Compound & Space group & Case & Method & Remark & Volume [Å³ per atom] & experimental value \\
\hline
Cu3PS4 & Pmn21 & -0.5% biaxial strain in the (010) plane & DFT-LDA & - & 16.3 & unstrained Cu3PS4 (Pmn21): volume = 17.52 Å³/atom (diffraction) \\
Ag₂GeHgTe₄ & I-42m, No. 121 & +1% (100) biaxial strain & HSE & - & 32.6 & - \\
ZrTi2Ru3 & P4/mmm & - & AM05 & - & 15.1 & - \\
AuGeMgSiSr & C222₁, No. 20 & - & HSE & - & 21.1 & - \\
AlGaIn₄P₂Sb₄ & P1, No. 1 & - & GGA-PBEsol & - & 29.3 & - \\
silver aluminum oxide & I-42d, No. 122 & - & r²SCAN & - & 12.7 & AgAlO2 (P63/mmc): volume = 11.09 Å³/atom (diffraction) \\
palladium diantimonide & Pnnm, No. 58 & - & r2SCAN+rVV10 & - & 23.7 & PdSb2 (Pa-3): volume = 22.51 Å³/atom (diffraction) \\
HfSe₆TiZr & P312, No. 149 & - & BEEF-vdW & - & 26.6 & - \\
Al₂Ga₃InN₆ & Cm, No. 8 & - & HISS+SOC & - & 11.5 & - \\
Lu₂O₂Te & P-3m1, No. 164 & -0.5% (10-10) biaxial strain & r²SCAN & - & 17.7 & - \\
BeMg₄Se₅ & I-4, No. 82 & - & r²SCAN & - & 24.2 & - \\
Li₂NaS₇Se₂ & Imm2, No. 44 & - & HSE & - & 21.7 & - \\
AlGaP₂ & R3m, No. 160 & - & GGA-PBEsol & - & 20.5 & - \\
SeTeZn₂ & P3m1, No. 156 & under 1 GPa pressure & HSE & - & 25.6 & - \\
RbK2WS4 & I-42m & - & r²SCAN & - & 29.7 & - \\
CdMg₃ & Pm-3m, No. 221 & - & MS-B86bl & - & 22.2 & - \\
CrMo₄Nb₃ & P4/mmm, No. 123 & - & r²SCAN & - & 15.9 & - \\
SnSi3Ge4 & P3m1 & - & r²SCAN & - & 23.1 & - \\
AsCHf₂ & P6₃/mmc, No. 194 & - & GGA-PBEsol & - & 15.4 & - \\
rubidium tribromide & P-1, No. 2 & - & B1WC & - & 42.8 & - \\
VWN2 & P-62m & - & PET-OMAD-S (machine-learned potential) & - & 9.3 & - \\
ZnIn6SiN8 & P-42m & - & r²SCAN & - & 14.2 & - \\
CdMg₂O₄Zn & I-42m, No. 121 & +2.4% (001) biaxial strain & GGA-PBEsol & - & 12.8 & - \\
Rb2ZnBr4 & I4/mmm & - & AM05 & - & 33.9 & Rb2ZnBr4 (Pna21): volume = 35.64 Å³/atom (diffraction) \\
C₂GaNb₃ & P6₃/mmc, No. 194 & - & SOGGA11 & - & 13.5 & - \\
SrAgZnGa2 & I-4m2 & - & vdW-DF-cx & - & 20.6 & - \\
AlNaSSe₂ & Cm, No. 8 & - & GGA-PBEsol & doubtful: it relaxed to a cell whose proportions differ from the given one's by over 8% & 23.1 & - \\
Hg2InAlI4 & P1 & +0.75% biaxial strain in the (001) plane & r²SCAN & - & 40.9 & - \\
SnGe2SiS8 & P-4 & - & PET-OMat-S (machine-learned potential) & - & 26.2 & - \\
CGe₃Si₃Zr & Pmm2, No. 25 & - & MACE-MPA-0 (machine-learned potential) & - & 19.7 & - \\
V2Ga & I4/mmm & - & r²SCAN & - & 13.7 & - \\
Cl₂HfI₄Rb₂ & C2/m, No. 12 & - & GGA-PBEsol & - & 36.7 & - \\